Computed values

| Compound | Symmetry | System | Method | Volume [Å³/atom] | observed |
|---|---|---|---|---|---|
| HfSnO4 | I41md | at 15 GPa | PBE | 12 | - |
| AuSn2 | Fm-3m | - | PET-MAD-S 1.6 (machine-learned potential) | 26 | AuSn2 (Pbca): volume = 23.88 Å³/atom (diffraction) |
| BiSbSe3 | P2/m | - | SevenNet-0+D3(BJ) (machine-learned potential) | 27 | - |
| PtCs2Cl3F3 | Fmm2 | - | PBEsol | 26 | - |
| ordered In0.4Ga0.4Al0.2P | R3m | under 1.5 GPa | SCAN | 22 | - |
| intermetallic LiZrPt2 | Fm-3m | - | PET-OMAD-S (machine-learned potential) | 16 | - |
| ordered Cd0.25Zn0.75O | Cm | uniaxial [100] strain of +1% | PBE | 14 | - |
| Hg3Sb | Pmmm | at 2 GPa | SCAN | 24 | - |
| ScTaO4 | P-4m2 | - | PBEsol | 10 | - |
| intermetallic Li2PdGa | F-43m | - | PET-MAD-S 1.6 (machine-learned potential) | 14 | - |
| GeSSe | P3m1 | - | rev-vdW-DF2 | 21 | - |
| In2SbBi | P4mm | - | r²SCAN+rVV10 | 30 | - |
| ordered ZnS0.6Se0.2Te0.2 | Imm2 | - | PBEsol | 21 | - |
| GeGa2Te4 | I-4m2 | - | PBEsol | 26 | - |
| SnSiO4 | P21/c | at 7.5 GPa | PET-OMAD-S+D3(BJ) (machine-learned potential) | 9 | - |
| alpha-Sc | - | - | PBE | 25 | volume = 24.81 Å³/atom (diffraction) |